r²SCAN gives LaOF (space group F-43m) a volume per atom of 15.8 Å³ per atom. Measurements on LaOF (R-3m) find a volume of 15.96 Å³/atom (diffraction).
r²SCAN gives Fe2RhIr9 (space group P4/mmm, no. 123) a calculated E_g^SOC of 0.00 eV.
HSE06 gives TlInP2S6 (space group P-1, no. 2) a calculated direct band gap of 2.93 eV, a calculated E_g^SOC of 2.73 eV and a calculated minimum vertical band gap in the presence of SOC of 2.89 eV.
r²SCAN+rVV10 predicts that K4P3 (space group Cmcm) has a P-3p N(E_F) per eV per P atom of 0.57.